Simulation summary

Calculations on C1 K1 N1 (Pmmn) ([001], [100] shear strain component = +6.75%) with DFT (LDA) yield a computed smallest direct gap of 5.083 eV.
With DFT-PBEsol, we obtain for Au1 Cu4 Sn1 (F-43m) a density of states within about 0.2 eV of the Fermi level of 0.356 states/eV per atom.
Calculations on marcasite FeTe$_{2}$ (pressurized to 4.5 GPa) with DFT-PBEsol yield an elastic Debye temperature of 388.9 K.
With PET-OMat-S (machine-learned potential), we obtain for Mg3BN3 (P4/mmm) (+1% biaxial strain in the (001) plane) an energy relative to the unstrained cell of 1.623 meV/atom and a mean in-plane stress, positive in tension of 2.340 GPa.
With DFT-HSE06, we obtain for HfMo2Si6 (C222) a volume of 14.1 Å³ per atom.
With DFT-PBEsol, we obtain for ZrZnCu4 (F-43m) (on the lattice of ZrAuCu4) (remark: without LO-TO splitting) a highest zone-center phonon of 341 cm⁻¹.
With DFT-HSE06, we obtain for TiHf2Ge6 (C222) a density of states within about 0.4 eV of the Fermi level of 0.326 states/eV per atom.
Calculations on I4 In2 Sn1 (C2/m) (pressurized to 1.5 GPa) with DFT-r2SCAN yield a volume of 37.2 Å³ per atom.
Calculations on Lu1 O6 Sc1 Y2 (P3m1) with DFT-PBEsol (remark: without LO-TO splitting) yield a highest zone-center phonon of 602 cm⁻¹.
Calculations on O2 Sr1 (Immm) (+2% [100] uniaxial strain, lateral dimensions fixed) with DFT-PBEsol yield an energy relative to the unstrained cell of 2.116 meV/atom and a uniaxial stress, positive in tension of 2.594 GPa.
With DFT-HSE06, we obtain for As2 C2 Hf1 Ta3 (P3m1) (remark: doubtful: it includes the strain energy of another functional's geometry) a formation energy of -0.86 eV per atom.
Calculations on Ni1 Y1 (P2$_{1}$/m) with DFT-r2SCAN yield a volume of 20.1 Å³ per atom. When Ni1 Y1 (Pnma) is measured, the volume is 20.34 Å³/atom (diffraction).